Computed values

## IrNbSi [F-43m]
r2SCAN results
conduction-band effective mass: 0.23 m_e

## Al2IrCo [P4/mmm], 3 + 3 superlattice
HSE06 results
mean density of states in a window of roughly ±0.4 eV centred on EF: 0.192 states/eV per atom
spin polarization around the Fermi energy: 13.22 %
maximum spin magnetic moment on a single atom: 0.988 Bohr magnetons

## Ti2ON [P4/mmm]
rMS-RPBEl results
mean density of states in a window of roughly ±0.4 eV centred on EF: 0.543 states/eV per atom

## TaNbPd2 [Pmma], 1 + 1 superlattice
HSE06 results
V/N: 16.4 Å3/atom

## SiSSe [C2/m]
M06-SX results
calculated energy band gap: 3.49 eV

## Sn2SrBaN4 [I-4], 1 + 1 superlattice
PBEsol results
hole eff. mass (directional harmonic avg.): 0.956 m_e

## TiSeHBr [R3m]
HSE06+D3 results
lattice parameter a: 3.362 angstrom
c-axis lattice parameter: 20.47 angstrom
crystallographic density Dx: 5.163 g/cm³
nearest-neighbor distance averaged over all atoms: 2.270 angstrom
average distance from Ti to its 3 nearest neighbors: 1.941 angstrom

## GaIr3Er2 [R-3m]
PBEsol results
V/N: 17.3 Å3/atom

## Co2TiTa [P4/mmm], 1 + 1 superlattice
LDA results
mean density of states in a window of roughly ±0.4 eV centred on EF: 1.434 states/eV per atom
maximum spin magnetic moment on a single atom: 0.000 Bohr magnetons

## Ti2PdIrSiGe [Pm], 1 + 1 superlattice
SevenNet-l3i5 (machine-learned potential) results
frequency of the highest optical mode at Γ in the computed cell: 376.6 cm^-1

## IrCoTi8 [P21/m], 2 + 2 superlattice
r2SCAN results
ΔHf: -0.30 eV/atom

## B4 MgO
r2SCAN results
V/N: 11.8 Å3/atom
measured: MgO (Fm-3m): volume 9.34 Å³/atom (diffraction)

## Sr6Sn2O [P-3m1]
MACE-MPA-0 (machine-learned potential) results
ΔHf: -1.00 eV/atom

## TaWRu4In2 [R-3m], 1 + 1 superlattice
r2SCAN results
crystallographic density Dx: 13.23 g/cm³
nearest-neighbor distance averaged over all atoms: 2.719 angstrom
lattice parameter a: 4.456 angstrom
c-axis lattice parameter: 21.87 angstrom
average distance from Ta to its 8 nearest neighbors: 2.740 angstrom
average distance from W to its 8 nearest neighbors: 2.720 angstrom

## InCuSeS [Pmm2], 3 + 3 superlattice
PBEsol results
V/N: 22.4 Å3/atom

## Co4NbTa [Pmma], 2 + 2 superlattice
TM results
V/N: 12.3 Å3/atom